Simulation summary

Q: What does DFT (PBEsol) give for a B dopant on a C site (BC) (next to 3 Hf, 1 Nb and 2 Ta) in Hf2TaNbC4 (space group P2/m) (6.25% B-doped)?
A: The lattice constant a is 5.540 Å, the lattice constant b is 3.197 Å, the lattice constant c is 5.554 Å, the mean distance from the doped site to its 6 nearest neighbours is 2.286 Å and the change in volume per atom is 0.584 %.

Task: estimate the DFT (PBE) result for antifluorite Li2S (space group Fm-3m).
Answer: lattice constant a 5.726 Å, density 1.625 g/cm³, mean distance to the nearest neighbour 2.479 Å and shortest distance between two atoms 2.479 Å
In the lab, it shows a = 5.716 Å (antifluorite, ambient conditions) and a density of 1.66 g/cm³.

Task: estimate the DFT (PBEsol) result for As substituting for Ge in GeSi7 (space group R3) (1 in 4).
Answer: lattice constant a 9.403 Å, lattice constant c 5.750 Å, mean distance from the doped site to its 4 nearest neighbours 2.440 Å and change in volume per atom -0.103 %

Task: estimate the PBE+D3(BJ) result for ZrSnTe4 (space group P2/m).
Answer: lattice constant a 6.346 Å, lattice constant b 3.921 Å, lattice constant c 7.351 Å, density 6.540 g/cm³, mean distance to the nearest neighbour 2.904 Å and β of the conventional cell 90.64 °

Q: What does DFT (PBE) give for CuInSe2 (space group P3m1)?
A: The lattice constant a is 4.148 Å and the lattice constant c is 6.853 Å.

Q: What does DFT (PBE) give for CdHg2Zn3Se6 (space group Cm)?
A: The lattice constant a is 7.319 Å, the lattice constant b is 12.68 Å, the lattice constant c is 7.375 Å and the β of the conventional cell is 109.3 °.

Task: estimate the r²SCAN+D3(BJ) result for Pt2SSe3 (space group P2/m).
Answer: lattice constant a 8.238 Å, lattice constant b 3.680 Å, lattice constant c 8.294 Å, density 8.863 g/cm³, mean distance to the nearest neighbour 2.459 Å and β of the conventional cell 100.8 °

Q: What does DFT (PBEsol) give for Co3Al4 (space group C2/m)?
A: The lattice constant a is 11.07 Å, the lattice constant b is 3.865 Å, the lattice constant c is 4.783 Å, the density is 4.908 g/cm³, the mean distance to the nearest neighbour is 2.375 Å and the β of the conventional cell is 109.7 °.

Task: estimate the DFT (PBEsol) result for zircon-type ZrSiO4.
Answer: lattice constant a 6.618 Å, lattice constant c 5.986 Å, density 4.644 g/cm³, mean distance to the nearest neighbour 1.715 Å and mean distance from Zr to its 8 nearest neighbours 2.197 Å
Experiment gives ZrSiO4 (I41/amd) a = 6.605, c = 5.998 Å (synchrotron powder X-ray diffraction) and a density of 4.7 g/cm³ (zircon, mineral).

Task: estimate the DFT-LDA result for Hf substituting for Nb (next to 3 C and 3 O) in Nb2CO (space group P-62m) (16.7% Hf).
Answer: lattice constant a 5.238 Å, lattice constant c 5.859 Å, mean distance from the doped site to its 6 nearest neighbours 2.198 Å and change in volume per atom 1.482 %

Q: What does DFT (PBEsol) give for Y2Se2HI (space group Pmm2)?
A: The lattice constant a is 3.762 Å, the lattice constant b is 3.873 Å and the lattice constant c is 9.579 Å.

Task: estimate the DFT (PBE) result for SiGe7 (space group P-42m) (under -1.5% of biaxial strain in the (001) plane).
Answer: lattice constant a 5.631 Å and lattice constant c 5.791 Å

Q: What does r2SCAN meta-GGA give for CuPt-ordered In2PAs (space group R3m)?
A: The lattice constant a is 4.245 Å and the lattice constant c is 20.81 Å.

Task: estimate the DFT (PBE) result for Pb substituting for Al (site 2 of 5) in WMoAl10 (space group P312) (1 in 30).
Answer: lattice constant a 4.966 Å, lattice constant c 8.918 Å, mean distance from the doped site to its 12 nearest neighbours 2.912 Å and change in volume per atom 2.603 %

Task: estimate the DFT (PBE) result for a Cu dopant on a Pt site (CuPt) (11-fold site) in NbPt2Al3 (space group Pmc2_1) (1 out of 8).
Answer: lattice constant a 4.096 Å, lattice constant b 8.334 Å, lattice constant c 5.504 Å, mean distance from the doped site to its 11 nearest neighbours 2.743 Å and change in volume per atom -0.406 %

Task: estimate the DFT-LDA result for skutterudite CeOs4P12.
Answer: lattice constant a 8.035 Å
Measurements on it find a = 8.063 Å (X-ray diffraction).

Task: estimate the DFT (PBE) result for Sb substituting for Ge (next to 4 Ge) in SnGe (space group P3m1) (1 in 12).
Answer: lattice constant a 4.447 Å, lattice constant c 10.81 Å, mean distance from the doped site to its 4 nearest neighbours 2.779 Å and change in volume per atom 2.438 %

Q: What does DFT (PBE) give for Ga2AlAs3 (space group P3m1)?
A: The lattice constant a is 4.059 Å and the lattice constant c is 20.05 Å.

Q: What does DFT (PBEsol) give for Ge5Si2 (space group C2/m)?
A: The lattice constant a is 13.15 Å, the lattice constant b is 3.971 Å, the lattice constant c is 11.89 Å and the β of the conventional cell is 95.78 °.

Task: estimate the DFT-LDA result for MoSn2 (space group P6222).
Answer: lattice constant a 5.142 Å, lattice constant c 7.353 Å, density 9.864 g/cm³, mean distance to the nearest neighbour 2.859 Å and shortest distance between two atoms 2.859 Å

Task: estimate the DFT (PBEsol) result for Li4H8O4Br3Cl (space group Pm).
Answer: lattice constant a 5.527 Å, lattice constant b 7.697 Å, lattice constant c 5.578 Å and β of the conventional cell 91.05 °

Q: What does PBE+D3(BJ) give for NbWSe2Te2 (space group P-6m2)?
A: The lattice constant a is 3.457 Å and the lattice constant c is 12.95 Å.

Task: estimate the PBE+D3(BJ) result for a Cl dopant on a S site (Cl_S) (site 4 of 7) in W2V2S7Se (space group Pm) (7.14% Cl-doped).
Answer: lattice constant a 5.488 Å, lattice constant b 3.163 Å, lattice constant c 11.94 Å, mean distance from the doped site to its 3 nearest neighbours 2.417 Å and change in volume per atom 0.016 %

Task: estimate the DFT (PBEsol) result for In5GaAs3Sb3 (space group Pm).
Answer: lattice constant a 7.655 Å, lattice constant b 4.406 Å and lattice constant c 10.81 Å

Task: estimate the DFT (PBE) result for PbSbO2Cl (space group Cmcm).
Answer: lattice constant a 5.690 Å, lattice constant b 12.56 Å and lattice constant c 5.516 Å
In the lab, PbSbO2Cl (Cmcm) shows a = 5.603, b = 12.245, c = 5.448 Å (diffraction, on the paper's own axes).

Task: estimate the DFT (PBEsol) result for FeB-type HfSi.
Answer: lattice constant a 6.838 Å, lattice constant b 3.766 Å, lattice constant c 5.212 Å, density 10.22 g/cm³, mean distance to the nearest neighbour 2.573 Å and shortest distance between two atoms 2.455 Å
When it is measured, a = 6.889, b = 3.772, c = 5.223 Å (diffraction, on the paper's own axes) and the density is 10.28 g/cm³ (X-ray).

Q: What does DFT (PBE) give for Cd substituting for Sb in a sheet of ScGe2SbSe5 (1 in 4)?
A: The lattice constant a is 3.955 Å, the height between the outermost atoms is 13.32 Å, the mean distance from the doped site to its 6 nearest neighbours is 2.892 Å and the change in area per atom is -1.464 %.

Q: What does DFT (PBEsol) give for Zn3Ti2Ge3 (space group C2/m)?
A: The lattice constant a is 9.392 Å, the lattice constant b is 3.731 Å, the lattice constant c is 7.462 Å and the β of the conventional cell is 112.4 °.

Task: estimate the DFT (PBEsol) result for a W dopant on a Nb site (WNb) in Nb3Ir (space group Pm-3n) (1 out of 24).
Answer: lattice constant a 5.103 Å, mean distance from the doped site to its 14 nearest neighbours 2.953 Å and change in volume per atom -0.385 %

Q: What does DFT (PBE) give for an Au dopant on a Pb site (AuPb) in galena (PbS) (6.25% Au-doped)?
A: The lattice constant a is 6.014 Å, the mean distance from the doped site to its 6 nearest neighbours is 3.038 Å and the change in volume per atom is 0.331 %.

Task: estimate the DFT (PBEsol) result for lautite (CuAsS) (space group Pnma).
Answer: lattice constant a 11.26 Å, lattice constant b 3.758 Å, lattice constant c 5.367 Å, density 4.986 g/cm³, mean distance to the nearest neighbour 2.264 Å and shortest distance between two atoms 2.255 Å
Measurements on it find a = 11.356, b = 3.754, c = 5.453 Å (diffraction, on the paper's own axes). Measurements on CuAsS (lautite, Pna21) find a density of 4.818 g/cm³ (calculated from X-ray cell).

Task: estimate the r2SCAN meta-GGA result for a Ge dopant on a C site (GeC) in rocksalt HfC (space group Fm-3m) (1 out of 16).
Answer: lattice constant a 4.685 Å, mean distance from the doped site to its 6 nearest neighbours 2.486 Å and change in volume per atom 3.317 %